Task: estimate the DFT (PBEsol) result for Ti2NaCl6 [P-31m, no. 162] (remark: doubtful: it relaxed to a cell whose proportions differ from the given one's by over 8%).
Answer: calculated electronic band gap 0.17 eV

Q: What does TM give for GaPd6W [P4/mmm, no. 123] ((100) plane strained biaxially by +2%)?
A: The calculated electronic band gap is 0.00 eV.

Q: What does DSH give for CO2 [R-3c, no. 167] (P = 2 GPa)?
A: The calculated electronic band gap is 11.95 eV.

Q: What does HSE06+D3 give for HI3 [P2_1/m, no. 11]?
A: The calculated electronic band gap is 1.82 eV.

Q: What does GW (G₀W₀@HSE06) give for ZrAs2O6F2 [P-3m1, no. 164] (+2.4% uniaxial deformation along [0001])?
A: The calculated electronic band gap is 7.48 eV.

Task: estimate the LAK result for ScLaCd6 [P4/mmm, no. 123].
Answer: calculated electronic band gap 0.00 eV

Q: What does GW (G₀W₀@HSE06) give for antifluorite Rb2O [Fm-3m, no. 225] (P = 1 GPa)?
A: The calculated electronic band gap is 3.39 eV.

Task: estimate the PBEsol+DMFT result for V2PtS6 [C2/m, no. 12] (P = 3 GPa).
Answer: calculated electronic band gap 0.00 eV

Q: What does DFT-LDA give for C10H12N2O8S2 [P-1]?
A: The calculated electronic band gap is 3.30 eV.

Q: What does r2SCAN50 give for ZnCd2SSe2 [Cmc2_1, no. 36]?
A: The calculated electronic band gap is 4.50 eV.

Task: estimate the r2SCAN+D3(BJ) result for RuTiSrBaO6 [F-43m, no. 216] (+3% uniaxial deformation along [111]).
Answer: calculated electronic band gap 0.00 eV

Q: What does HSE06 hybrid DFT give for ordered GaP0.25As0.75 [Amm2, no. 38]?
A: The calculated electronic band gap is 1.42 eV.
Experimentally, GaP0.25As0.75 (alloy, F-43m) has a band gap of 1.72 eV (film, photoluminescence).